compound; symmetry; case; theory; remark; result; experimental value
Pb₁₃S₁₆SbSn₂; P1; -; TM; -; computed gap between filled and empty levels 0.000 eV; -
Pd₂SnTb; -; (110) thin film, ca. 10 Å thick; GGA-PBEsol; -; "density of states within about 0.2 eV of the Fermi level 2.395 states/eV per atom; spin polarisation near the Fermi level -74.57 %; largest spin moment on one atom 5.859 μB"; -
Sc3AsSe2; C2/m; -; PET-OMAD-S (machine-learned potential); -; bulk modulus 86 GPa; -
protactinium(IV) oxide; Fm3̄m; (311)-oriented surface, d_slab = 8.1 Å; HSE; -; density of states within about 0.2 eV of the Fermi level 0.505 states/eV per atom; -
Al₃AsGa₃Sb₅; P3m1; neutral Ga_Sb defect (site 1 of 5), 36-atom host supercell; DFT-LDA; doubtful; net spin moment of the cell 0.002 μB; -
In₂IrRh; Fm3̄m; (110)-oriented surface, d_slab = 9.1 Å; HSE; -; computed band gap 0.00 eV; -
CdCu₂GeS₃Te; Cm; -; HSE; -; "computed widest gap near the Fermi level 1.234 eV; computed gap between filled and empty levels 1.234 eV"; -
FrRbSb₃; Fmmm; neutral V_Fr defect, 30-atom host supercell; HSE; -; "computed widest gap near the Fermi level 0.516 eV; computed gap between filled and empty levels 0.000 eV"; -
Ga₂Ir₂MgSc; P3̄m1; -; r²SCAN; -; energy of formation -0.68 eV/atom; -
Pd₂Se₃SnTe₃; Cm; neutral Hᵢ defect, 27-atom host supercell; GGA-PBEsol; -; largest shift of a host atom 0.460 Å; -
Cu₂MnRb₂Te₄; C2/m; -; r²SCAN; -; net moment 0.42 μB/atom; -
BiFeO₆Pb₂; C2/m; (010)-oriented surface, d_slab = 8.5 Å; DFT-LDA; not the ground state; ionization energy 5.30 eV; -
W2TiSi2C5; P3m1; -; HSE; -; density of states within about 0.4 eV of the Fermi level 0.316 states/eV per atom; -
SrV2O6; C2/m; Y substituting for Sr, 1 in 6; r²SCAN+D3(BJ); doubtful: it includes the strain energy of another functional's geometry; substitution energy -1.30 eV; -
Cl₂O₄Sr; Ccce; two-dimensional crystal, 2 ML; HSE06+D3; -; electron affinity 1.02 eV; -
AsIn₆P₂Sb₃; Pmm2; neutral V_In defect (site 2 of 6), 24-atom host supercell, chemical potentials taken from the elemental phases; MS0; doubtful: it includes the strain energy of another functional's geometry; defect formation energy 2.81 eV; -
PtAgCu6; P4/mmm; -; r²SCAN+SOC; -; density of states within about 0.4 eV of the Fermi level 0.277 states/eV per atom; -
AgCdKS₂; P2/c; neutral V_Cd defect, 30-atom host supercell; HSE; -; "mean outward shift of the defect site's first shell of neighbours -0.091 Å; largest shift of a host atom 1.292 Å"; -
Ga₃InSe₄; P2/m; two-dimensional crystal, 1-layer; rVV10; -; cleavage energy 0.31 J/m2; -
Au₂Sn₂Zn₃; P6₃/mmc; neutral Oᵢ defect, 42-atom host supercell, chemical potentials taken from the elemental phases; SevenNet-l3i5 (machine-learned potential); -; defect formation energy -1.36 eV; -
CdMg₄Te₈Zn₃; C2; -; HSE; -; mean electron mass 0.15 m_e; -
ceria (CeO2); Fm-3m; C substituting for O, 1 in 32; MACE-MPA-0 (machine-learned potential); -; substitution energy 8.25 eV; -
AlMoV₂; P4₂/mmc; Cr_Mo defect, sublattice concentration 1/8; HSE; -; substitution energy 1.33 eV; -
Al₅As₂P₃; C2; (100)-oriented surface, d_slab = 8.8 Å; HISS; -; electron affinity 4.56 eV; -
Bi2In2Sb2Te9; Cm; sheet, 2 layers; MS1; doubtful; ionization energy 5.06 eV; -
Mg3N2; Ia-3; Co substituting for Mg, 1 in 24; HSE; -; "computed widest gap near the Fermi level 2.385 eV; computed gap between filled and empty levels 2.385 eV; net spin moment of the cell 3 μB; largest spin moment on one atom 2.504 μB"; undoped Mg3N2 (Ia-3): band gap 2.8 eV
CHf₆N; P3̄1c; neutral Hᵢ defect, 32-atom host supercell, chemical potentials taken from the elemental phases; optB88-vdW; doubtful: it includes the strain energy of another functional's geometry; defect formation energy -0.70 eV; -
Cl₅NiRb₂; I4mm; (100)-oriented surface, d_slab = 7.0 Å; HSE; -; surface energy 0.11 J/m2; -
HfMo₂N₄Ti; C2/m; neutral Hf_Ti defect, 32-atom host supercell; HSE; -; density of states within about 0.4 eV of the Fermi level 0.297 states/eV per atom; -
CdMgTe₄Zn₂; P3m1; -; GGA-PBEsol; -; energy of formation -0.48 eV/atom; -
FeIr5In4; P4/mmm; -; r²SCAN; -; "elastic constant C13 188.5 GPa; elastic constant C33 240.7 GPa; elastic constant C44 93.62 GPa; largest spin moment on one atom 3.433 μB; Poisson's ratio (Hill average) 0.349; longitudinal speed of sound in a polycrystal 4.419 km/s"; -
chalcopyrite GeSb₂Zn; I4̄2d; -; r²SCAN; -; "density 5.565 g/cm³; mean distance to the nearest neighbour 2.637 Å; lattice constant a 6.119 Å; lattice constant c 12.16 Å; mean distance from Sb to its 4 nearest neighbours 2.644 Å"; -